AM05 predicts that Ti2Mo2CN in Imm2, orthorhombic has a density of states within about 0.4 eV of the Fermi level of 0.722 states/eV per atom. PBE gives ordered Sr0.5Ca0.5 in Pmmn, orthorhombic ((2,2) superlattice) a density of states within about 0.4 eV of the Fermi level of 1.200 states/eV per atom. In the lab, Ru (P63/mmc) shows a product of resistivity and mean free path of 5.06 10⁻¹⁶ Ω m² (film, by Fuchs' model, Fuchs-Sondheimer fit of resistivity against thickness). r²SCAN predicts that Ru in Fm-3m has a density of states within about 0.4 eV of the Fermi level of 1.039 states/eV per atom, a Drude plasma energy (mean over directions) of 10.73 eV and a resistivity times mean free path, ρλ (mean over directions) of 3.518 10⁻¹⁶ Ω m². PBEsol gives ZrVSiGe in Pmm2, orthorhombic a density of states within about 0.4 eV of the Fermi level of 0.809 states/eV per atom. PBEsol predicts that YNiC2 in Amm2, orthorhombic has a density of states within about 0.4 eV of the Fermi level of 0.320 states/eV per atom. r²SCAN predicts that NiSe in R3m, rhombohedral has a density of states within about 0.4 eV of the Fermi level of 0.535 states/eV per atom. r²SCAN predicts that NiPdAgSn in P4/nmm (1 + 1 superlattice) has a density of states within about 0.4 eV of the Fermi level of 0.445 states/eV per atom. PBE predicts that NiPtFe2 in P4/mmm, tetragonal ((1,1) superlattice) has a density of states within about 0.4 eV of the Fermi level of 0.820 states/eV per atom, a spin polarisation near the Fermi level of -51.90 % and a largest spin moment on one atom of 2.785 μB. PBE predicts that BaAl2Ga2 in I4/mmm, tetragonal ((1,1) superlattice) has a density of states within about 0.4 eV of the Fermi level of 0.294 states/eV per atom. As measured, Ni (Fm-3m) has an ordered moment of 0.62 μB (for Ni, neutron scattering). PBE predicts that Ni in Fm-3m has a density of states within about 0.4 eV of the Fermi level of 1.578 states/eV per atom, a spin polarisation near the Fermi level of -65.33 % and a largest spin moment on one atom of 0.606 μB. r²SCAN gives La3Lu in Imm2, orthorhombic a density of states within about 0.4 eV of the Fermi level of 1.541 states/eV per atom. PBEsol gives NbWCN in Pmm2, orthorhombic a density of states within about 0.4 eV of the Fermi level of 0.153 states/eV per atom. PBE+D3(BJ) gives AuAgIn2 in Pmma, orthorhombic a density of states within about 0.4 eV of the Fermi level of 0.381 states/eV per atom. LDA predicts that Hf3Ta3Ti2 in Pmma (2 + 2 superlattice) has a density of states within about 0.4 eV of the Fermi level of 1.695 states/eV per atom. LDA gives 1T-TiSe2 in P-3m1, trigonal (remark: doubtful) a density of states within about 0.4 eV of the Fermi level of 0.338 states/eV per atom. PBEsol gives Li2InAs in P4/mmm a density of states within about 0.4 eV of the Fermi level of 0.305 states/eV per atom. r2SCAN+D3(BJ)-ATM predicts that NbW in P4/nmm, tetragonal ((2,2) superlattice) has a density of states within about 0.4 eV of the Fermi level of 0.607 states/eV per atom. Measurements on TiAu (orthorhombic Pmma) find an ordered moment of 0.15 μB (for Ti, neutron diffraction). r²SCAN gives TiAu in P-6m2, hexagonal ((1,1) superlattice) a density of states within about 0.4 eV of the Fermi level of 0.749 states/eV per atom, a spin polarisation near the Fermi level of 18.21 % and a largest spin moment on one atom of 0.747 μB. AM05 predicts that TaVC2 in P-6m2, hexagonal has a density of states within about 0.4 eV of the Fermi level of 0.849 states/eV per atom and a largest spin moment on one atom of 0.000 μB. r²SCAN gives Cu2InSb in Pmn2_1, orthorhombic a density of states within about 0.4 eV of the Fermi level of 0.330 states/eV per atom. PBE predicts that AgGaSeTe in P3m1, trigonal has a density of states within about 0.4 eV of the Fermi level of 0.367 states/eV per atom. r²SCAN gives Zr2TaTiSi4 in Pm, monoclinic ((1,1) superlattice) a density of states within about 0.4 eV of the Fermi level of 0.381 states/eV per atom. In the lab, Fe0.5Ni0.5 (alloy, Fm-3m) shows an ordered moment of 2.6 μB (for Fe, neutron diffraction and magnetometry). PW91 gives NiFe in P-6m2 a density of states within about 0.4 eV of the Fermi level of 1.044 states/eV per atom, a spin polarisation near the Fermi level of -43.66 % and a largest spin moment on one atom of 2.472 μB. LDA predicts that ZrSnSe2S2 in Pm, monoclinic ((1,1) superlattice) has a density of states within about 0.4 eV of the Fermi level of 0.215 states/eV per atom.